First-principles data

PtFeSrP2 in I-4m2 was studied in DFT-r2SCAN (remark: without LO-TO splitting), where its highest-frequency Γ mode without LO–TO splitting equals 399 cm-1.
SrSbBiO6 in P312 (-1.5% uniaxial strain along [11-20]) was studied in DFT-r2SCAN (remark: without LO-TO splitting), where its highest-frequency Γ mode without LO–TO splitting equals 646 cm-1.
Within PET-OMAD-S (machine-learned potential), ZnAl2Ba3 in P4/mmm (remark: without LO-TO splitting) is found to have a highest-frequency Γ mode without LO–TO splitting of 162 cm-1.
Within DFT-r2SCAN, ordered Mg0.5Cd0.5Se in P-4m2 (-0.75% isotropic strain within the (100) plane) (remark: without LO-TO splitting) is found to have a highest-frequency Γ mode without LO–TO splitting of 315 cm-1.
CuYTe2 in P3m1 was studied in DFT-r2SCAN (remark: without LO-TO splitting), where its highest-frequency Γ mode without LO–TO splitting equals 184 cm-1.
Within MACE-MPA-0 (machine-learned potential), CrV4 in R-3m (remark: without LO-TO splitting) is found to have a highest-frequency Γ mode without LO–TO splitting of 293 cm-1.
LuRbS2 in P63/mmc was studied in PET-OMat-S (machine-learned potential) (remark: without LO-TO splitting), where its highest-frequency Γ mode without LO–TO splitting equals 285 cm-1.
Within HSEsol, Ni3CaB in P4mm (same cell size and shape as CaPt3B) (remark: doubtful: a control may not isolate what it is meant to, or may not be quite as described; without LO-TO splitting) is found to have a highest-frequency Γ mode without LO–TO splitting of 435 cm-1.
Within DFT-r2SCAN, WVTiC3 in P-6 (remark: without LO-TO splitting) is found to have a highest-frequency Γ mode without LO–TO splitting of 671 cm-1.
PbNiRuCd in F-43m was studied in DFT-HSE06 (remark: without LO-TO splitting), where its highest-frequency Γ mode without LO–TO splitting equals 176 cm-1.
Li2Sr2SSeF2 in P4mm was studied in DFT-r2SCAN (remark: without LO-TO splitting), where its highest-frequency Γ mode without LO–TO splitting equals 449 cm-1.
Al2ZnO4 spinel in Fd-3m (-1% isotropic strain within the (001) plane) was studied in DFT-PBEsol (remark: without LO-TO splitting), where its highest-frequency Γ mode without LO–TO splitting equals 763 cm-1. In experiments on unstrained Al2ZnO4 (Fd-3m), the highest zone-centre phonon is 758 cm⁻¹ (single crystal, Raman).
Cd4SSe2Te in R3m (-2% biaxial strain in the (10-10) plane) was studied in MACE-MPA-0 (machine-learned potential) (remark: without LO-TO splitting), where its highest-frequency Γ mode without LO–TO splitting equals 254 cm-1.
Ni2MoMgC in P4/mmm (same cell size and shape as MgFeNi2C) was studied in DFT-PBEsol (remark: without LO-TO splitting), where its highest-frequency Γ mode without LO–TO splitting equals 1021 cm-1.
Within SevenNet-0 (machine-learned potential), AgPt2Pd2Eu in Imm2 (remark: without LO-TO splitting) is found to have a highest-frequency Γ mode without LO–TO splitting of 235 cm-1.
InAl3P3As in Pm (on the lattice of GaAl3P3As) was studied in DFT-r2SCAN (remark: without LO-TO splitting), where its highest-frequency Γ mode without LO–TO splitting equals 474 cm-1.
Within DFT-r2SCAN, Al4PAs2Sb in I-42m (remark: without LO-TO splitting) is found to have a highest-frequency Γ mode without LO–TO splitting of 409 cm-1.
rhombohedral AlBiO3 in R3c (applied [1-100]–[11-20] shear of +6.75%) was studied in DFT-r2SCAN (remark: without LO-TO splitting), where its highest-frequency Γ mode without LO–TO splitting equals 744 cm-1.
AgPt5 in Cmmm was studied in MACE-MPA-0 (machine-learned potential) (remark: without LO-TO splitting), where its highest-frequency Γ mode without LO–TO splitting equals 176 cm-1.
Within rVV10, SnKHI2 in P21/m (same cell size and shape as KSnFI2) (remark: without LO-TO splitting) is found to have a highest-frequency Γ mode without LO–TO splitting of 1359 cm-1.
Pb2Tl2KCs in P4mm was studied in SevenNet-0 (machine-learned potential) (remark: without LO-TO splitting), where its highest-frequency Γ mode without LO–TO splitting equals 67 cm-1.
ordered InP0.75Sb0.25 in R3m was studied in DFT-PBEsol (remark: without LO-TO splitting), where its highest-frequency Γ mode without LO–TO splitting equals 315 cm-1.
PdSe2 in P21/c (-1% biaxial strain in the (001) plane) was studied in r2SCAN+rVV10 (remark: without LO-TO splitting), where its highest-frequency Γ mode without LO–TO splitting equals 262 cm-1. In the lab, unstrained PdSe2 (orthorhombic puckered pentagonal layered, Pbca) shows a highest zone-centre phonon of 271.5 cm⁻¹ (300 K, Raman).
SrB2SiS6 in P1 (same cell size and shape as BaB2SiS6) was studied in DFT-r2SCAN (remark: without LO-TO splitting), where its highest-frequency Γ mode without LO–TO splitting equals 697 cm-1.